| compound | symmetry | method | average volume per atom [A^3/atom] | measured |
|---|---|---|---|---|
| Na₃O₄Ru | C2/m, no. 12 | r²SCAN | 11.7 | - |
| Au8In2Al | Immm | r²SCAN | 18.6 | - |
| BiCuEu | P6₃/mmc, no. 194 | r²SCAN+rVV10 | 25.6 | - |
| Ni₄Pt₄V | I4/mmm, no. 139 | r²SCAN | 12.9 | - |
| C₁₈H₁₂O₄S₄ | P1̄, no. 2 | r²SCAN+rVV10 | 10.6 | volume = 11.15 Å³/atom (170 K, diffraction) |
| Rb2KCrF6 | Fm-3m | r²SCAN+U | 17.1 | volume = 17.14 Å³/atom (diffraction) |
| Ir₉La₂Sr | R3̄m, no. 166 | r²SCAN | 18.6 | - |
| Ra2UPuO6 | Fm-3m | r²SCAN+U | 18.0 | - |
| CoGa₅La₃ | P6̄2m, no. 189 | r²SCAN | 22.0 | - |
| Al₂PY₄ | C2/m, no. 12 | r²SCAN | 26.1 | - |
| HfPt₆Zn | P4/mmm, no. 123 | r²SCAN | 15.4 | - |
| Br₆HgRbY | P3̄1c, no. 163 | r²SCAN+rVV10 | 36.6 | - |